First-principles data

LiBi3 (space group P4/mmm)
functional: r2SCAN+rVV10
V/N: 28.6 Å³/atom

Tl2HgSnSe4 (space group I-42m)
functional: r2SCAN
theoretical smallest direct gap: 1.08 eV
experiment: band gap 1.26 eV

Li2Ba2CeO5 (space group C2/m)
functional: DD-r2SCANH with spin-orbit coupling
difference between the lowest direct and fundamental band gaps (E_dir − Eg) in DD-r2SCANH: 0.01 eV

Sc2N (space group R-3m)
functional: r2SCAN
V/N: 16.0 Å³/atom

InGa2Se3 (space group C2/m)
functional: r2SCAN+rVV10
ρ: 5.16 g/cc
energy above the convex hull of competing phases: 18 meV per atom
E_coh per atom: 3.45 eV per atom

NaLiBa2Bi2 (space group P-6m2)
functional: HSE06
theoretical Eg: 0.77 eV

LiMnSe2 (space group P-6m2)
functional: r2SCAN, from the Fermi surface
average plasma frequency ωp: 3.23 eV

LaMg2 (space group P63/mmc)
functional: PBEsol
resistivity ρ at 300 K: 195.7 μΩ cm